DFT results

With PET-OMAD-S (machine-learned potential), we obtain for Na3YLu2S6 in C2/m a volume of 21.5 A^3/atom. Calculations on layered LiCoO₂ in #166 ((0001) biaxial strain, ε = +1.5%) with RPBE yield a volume of 8.7 A^3/atom. In the lab, unstrained LiCoO2 (R-3m) shows a volume of 8.06 Å³/atom (diffraction). With PET-OMAD-S (machine-learned potential), we obtain for zinc-blende InP in F-43m (-0.75% biaxial strain in the (111) plane) a volume of 25.1 A^3/atom. In the lab, unstrained InP (F-43m) shows a volume of 25.41 Å³/atom (diffraction). Calculations on NbMo5Pt2 in P-4m2 with PET-OMat-S (machine-learned potential) yield a volume of 16.0 A^3/atom. With SCAN, we obtain for ScGaN₂ in #166 a volume of 10.4 A^3/atom. Calculations on Li₃Si in #221 with DFT-PBEsol yield a volume of 15.0 A^3/atom. With DFT-PBEsol, we obtain for Ca3MgO4 in Pm-3m a volume of 12.7 A^3/atom. Calculations on Ga₂S₃ in #167 with PET-OMAD-S (machine-learned potential) yield a volume of 18.0 A^3/atom. Experiment gives Ga2S3 (Cc) a volume of 21.34 Å³/atom (294 K, diffraction). With SevenNet-0 (machine-learned potential), we obtain for rock-salt SrTe in #225 ((110) biaxial strain, ε = +2.4%) a volume of 39.2 A^3/atom. With MACE-MPA-0 (machine-learned potential), we obtain for AlInN₂ in #166 a volume of 10.7 A^3/atom. Calculations on antifluorite Na₂S in #225 with PET-OMat-S (machine-learned potential) yield a volume of 23.6 A^3/atom. In experiments on Na2S (Fm-3m), the volume is 23.39 Å³/atom (diffraction). Calculations on Al₆P₅N in #157 with DFT-PBEsol yield a volume of 18.3 A^3/atom. With DFT-PBEsol, we obtain for bcc V ((001) biaxial strain, ε = +0.5%) a volume of 13.0 A^3/atom. Experimentally, unstrained V (Im-3m) has a volume of 13.85 Å³/atom (300 K, diffraction). Calculations on TiMoC in P3m1 with PET-OMat-S (machine-learned potential) yield a volume of 12.7 A^3/atom. Calculations on zinc-blende ZnSe in #216 (-1.6% uniaxial deformation along [001]) with RPBE+D3 yield a volume of 22.9 A^3/atom. Experimentally, unstrained ZnSe (F-43m) has a volume of 22.55 Å³/atom (diffraction). Calculations on NaCl-type LiH with vdW-DF-cx yield a volume of 8.3 A^3/atom. In experiments on LiH (Fm-3m), the volume is 8.16 Å³/atom (diffraction). With PET-OMat-S (machine-learned potential), we obtain for TaVC₂ in #160 a volume of 12.8 A^3/atom. With DFT (LDA), we obtain for rutile-type ZnF₂ (at a pressure of 12 GPa) a volume of 10.3 A^3/atom. When ZnF2 (P42/mnm) at ambient pressure is measured, the volume is 11.56 Å³/atom (293 K, diffraction). With optB88-vdW, we obtain for RhAl₃ in #221 a volume of 14.5 A^3/atom. Calculations on α-GeTe in R3m (at 1 GPa) with DFT-PBE yield a volume of 27.9 A^3/atom. Measurements on GeTe (Fm-3m) at ambient pressure find a volume of 27.27 Å³/atom (diffraction). With PET-OMAD-S (machine-learned potential), we obtain for TaTiC₂ in #123 a volume of 10.4 A^3/atom. With DFT-PBEsol, we obtain for BN in #216 ((111) biaxial strain, ε = +2%) a volume of 6.1 A^3/atom. In the lab, unstrained BN (F-43m) shows a volume of 5.91 Å³/atom (diffraction). With rev-vdW-DF2, we obtain for AgAl in #141 a volume of 17.0 A^3/atom. In the lab, AgAl (R-3m) shows a volume of 17.18 Å³/atom (diffraction). With DFT-PBE, we obtain for CsKCl₂ in #123 a volume of 39.0 A^3/atom. Calculations on hexagonal diamond Si in #194 (+1.5% uniaxial deformation along [112̄0]) with MACE-MPA-0 (machine-learned potential) yield a volume of 20.7 A^3/atom. As measured, unstrained Si (Fd-3m) has a volume of 20.02 Å³/atom (300 K, diffraction). Calculations on InGa₃Sb₄ in #115 with PET-OMAD-S (machine-learned potential) yield a volume of 30.0 A^3/atom. Calculations on L10 PtZn in #123 with DFT (LDA) yield a volume of 13.5 A^3/atom. When it is measured, the volume is 14.40 Å³/atom (diffraction). Calculations on PtS in #131 with GFN1-xTB (tight binding) (remark: doubtful: it relaxed to a cell whose proportions differ from the given one's by over 8%) yield a volume of 18.6 A^3/atom. Experimentally, it has a volume of 18.36 Å³/atom (diffraction). With DFT-r2SCAN, we obtain for AgNi₂Sn in #225 a volume of 14.4 A^3/atom. Calculations on LiScO₂ in #141 with PET-OMat-S (machine-learned potential) yield a volume of 10.4 A^3/atom. Calculations on Al in Fm-3m (+0.75% biaxial strain in the (001) plane) with DFT-PBEsol (remark: doubtful: the k-mesh, or the interpolation on it, may be too coarse) yield a volume of 16.4 A^3/atom. Experiment gives unstrained Al (Fm-3m) a volume of 16.60 Å³/atom (diffraction). With DFT (LDA), we obtain for Zr₂Si in #140 a volume of 18.4 A^3/atom. As measured, Zr2Si (I4/mcm) has a volume of 19.29 Å³/atom (diffraction).